* NbPd6Ag (P4/mmm): r2SCAN compression modulus 179 GPa
* WAg8Ge7Si8P24 (Cm): r2SCAN density 4.34 g/cm^3, ΔE vs. competing phases 67 meV atom⁻¹, cohesive energy 3.74 eV per atom, density of states at the Fermi energy 0.11 per eV per atom
* Sr19Al9N9 (C2/m): r2SCAN+rVV10 density 3.55 g/cm^3, ΔE vs. competing phases 267 meV atom⁻¹, cohesive energy 3.62 eV per atom, density of states at the Fermi energy 0.21 per eV per atom
* MnCoB (Fmmm): r2SCAN volume 9 Å³/atom
* TiNb2C3(131) (C2/m): the study of adsorption in HSE06 (starting from r2SCAN's structures) DFT-HSE06 adsorption energy of atomic hydrogen 0.043 eV
* CuHg2GaTe4 (Pmn2_1): QSGW with the vertex bandgap Eg (QSGW + vertex) 0.78 eV, vertex-corrected QSGW direct band gap 0.78 eV
* LiLaN (P4/nmm): r2SCAN volume 19 Å³/atom
* K2HfI6 (C2/m): r2SCAN+rVV10 net magnetization 0.0 Bohr magnetons per atom
* Cd2SnSiAs4 (I-4), Mn on Sn's site: r2SCAN+rVV10, against HSE06's band edges deepest defect transition level, from the nearer of the VBM and CBM 0.25 eV
* SrLaGa4 (P6/mmm): revTPSS calculated band-gap energy 0.0 eV
* BaLa2O4 (Pnma): r2SCAN+rVV10 compression modulus 84 GPa
* TiNiP (Pnma), point defect B(i): r2SCAN binding energy of a single interstitial B atom -2.56 eV, ΔV_rel(B_i) 7.2 Å^3, ΔM_tot of the cell on adding one B atom 0.00 μ_B
* CrTi7F24 (P-1): r2SCAN+U volume 13 Å³/atom
* SrMg2As2(20-21) (P-3m1): r2SCAN γ_surf 0.8 J/m²
* BiMoO4 (Cmcm): HSE06 with spin-orbit coupling SOC-induced band gap narrowing (HSE06) 0.00 eV
* Rb2BaNb2O7 (I4/mmm): r2SCAN volume 15 Å³/atom
* α-Al2O3(0001): r2SCAN+rVV10 ionisation energy 6.6 eV
* Ag2GeS3 (Cmc21): HSE06 calculated smallest direct band-gap energy Eg,dir 1.80 eV, calculated E_gap with SO coupling 1.62 eV; vs experiment: smallest direct gap = 2.13 eV (powder, UV-vis diffuse reflectance), band gap = 1.98 eV (optical absorption edge)
* Ta5Mo4Fe (R-3m): r2SCAN largest atomic magnetic moment 1.41 μ_B, μ_0M_s 0.00 T, absolute DOS spin polarization at EF 0.00 %, ferromagnetic stabilization energy relative to the lowest competing magnetic order -20 meV per magnetic atom
* Th2S3-type Ti2O3: HSE06 volume 9 Å³/atom; vs experiment: Ti2O3 (R-3c): volume = 10.44 Å³/atom (diffraction)
* SrMg7Cd24Te32 (Fmm2): HSEsol calculated band-gap energy 1.8 eV
* chalcopyrite AgGaSe2, point defect V(Se) (q = 0): r2SCAN change in total supercell magnetisation on introducing a vacancy 0.00 μ_B
* CsAu3Si2 (P6/mmm): r2SCAN shear modulus of elasticity 12 GPa, elastic modulus 34 GPa
* Ba3Cr4(AsP3O12)(PO4)5 (P1): r2SCAN+U (remark: the magnetic order is undecided) net magnetization 0.2 Bohr magnetons per atom
* CrMoF6 (R-3): r2SCAN+U volume 13 Å³/atom
* Sc2TiRh5B2 (P4/mbm): r2SCAN volume 13 Å³/atom
* CaThNb2O8 (C2): r2SCAN compression modulus 126 GPa
* Sr10O(PO4)6 (P3): r2SCAN density 4.06 g/cm^3, ΔE vs. competing phases 14 meV atom⁻¹, cohesive energy 5.80 eV per atom
* LuCuO3 (Pnma), element: Cu: PBEsol+U+V average Hubbard interaction ⟨U⟩ by the linear-response (LR) method 11.97 eV, average intersite interaction V with the ligands from linear-response theory 0.89 eV, d-state share of the valence band edge calculated with PBEsol+U+V 2 %
* Ba3SrSb2O9 (P-1), (101) surface: r2SCAN (remark: perhaps lowered by a distortion) γ_surf 1.0 J/m²
* GaSiO3 (I4_1/a): HSE06 calculated band-gap energy 4.6 eV
* Y15FeO16(O2)8 (Cm): r2SCAN, under hydrostatic pressure bulk modulus under hydrostatic pressure 152 GPa